DFT results

Compound & Symmetry & Functional & Result & measured \\
\hline
Cu₄ScInAl₂S₄Se₄ & C2, #5 & GLLB-SC & harmonic average of the effective mass of holes over crystal directions 0.577 m₀ & - \\
Ga₄Al₃PAs₆ & R3m, #160 & SevenNet-0 (machine-learned potential) & modulus of rigidity (Hill average) 30.42 GPa; polycrystalline Young's modulus (Hill) 79.05 GPa; elastic stiffness constant C11 110.8 GPa; elastic stiffness constant C12 45.89 GPa; elastic stiffness constant C13 40.93 GPa; elastic stiffness constant C33 113.6 GPa & - \\
Sb & Cmmm & DFT-PBEsol & average volume per atom 28.7 Å^3/atom & Sb (R-3m): volume = 30.14 Å³/atom (diffraction) \\
TiTaFePt & F-43m & PBEsol+DMFT & max. long-lived d moment (PM state) 1.408 μ_B; largest equal-time local magnetic moment of any d shell 2.111 μ_B; quasiparticle mass renormalization 2.718 & - \\